How well do first-principles methods describe CaZrO3 (Pnma)?

Density: expt.: 4.621 g/cm³ (perovskite type, X-ray cell volume) | calculated: DFT (r2SCAN) 4.288 g/cm³; DFT (LDA) 4.793 g/cm³
Volume: expt.: 12.87 Å³/atom (diffraction) | calculated: PET-OMat-S (machine-learned potential) 14.16 Å³/atom; DFT (r2SCAN) 12.04 Å³/atom; MACE-MPA-0 (machine-learned potential) 13.36 Å³/atom; DFT-PBEsol 13.67 Å³/atom; DFT (LDA) 12.42 Å³/atom
Formation energy: expt.: -1765.2 kJ/mol, or -3.6591 eV/atom (formation enthalpy, 298 K); -1766.9 kJ/mol, or -3.6625 eV/atom (formation enthalpy, 298 K); -1767 kJ/mol, or -3.662 eV/atom (formation enthalpy, 298 K, Kubaschewski's thermochemical tables) | calculated: DFT (r2SCAN) -3.535 eV/atom